Computed values

Formula & Symmetry & System & Method & Remark & Result & lab value \\
\hline
MnZn$_6$ & Cmmm & - & PET-OMat-S (machine-learned potential) & - & cell volume per atom 15 Å³ per atom & - \\
Ru$_5$Ni & P$\bar{6}$m2 & - & MACE-MPA-0 (machine-learned potential) & without LO-TO splitting & highest optical phonon frequency at Γ 234 cm-1 & - \\
TiMoCoAu & P4mm & - & PET-OMAD-S (machine-learned potential) & - & cell volume per atom 14 Å³ per atom & - \\
In2GaSb3 & Imm2 & +1.6% uniaxial strain along [010], other dimensions held & GGA-PBE & - & E(ε) − E(0) 1.967 meV/atom; tension-positive uniaxial stress 1.124 GPa & - \\
Li$_2$PbNSb & P4/mmm & - & RPBE & - & density of states within about 0.2 eV of the Fermi energy 0.735 states/eV per atom & - \\
β-NaFeO2-type zinc germanium nitride & - & -0.5% biaxial strain in the (001) plane & PET-MAD-S 1.6 (machine-learned potential) & - & cell volume per atom 11 Å³ per atom & unstrained ZnGeN2 (Pna21): volume 11.40 Å³/atom (diffraction) \\
In$_3$GaPAs$_3$ & Pmm2 & - & r2SCAN meta-GGA & - & ΔH$_f$ -0.4 eV/atom & - \\
CSiO$_4$ & F$\bar{4}$3m & - & GGA-PBEsol & without LO-TO splitting & highest optical phonon frequency at Γ 1304 cm-1 & - \\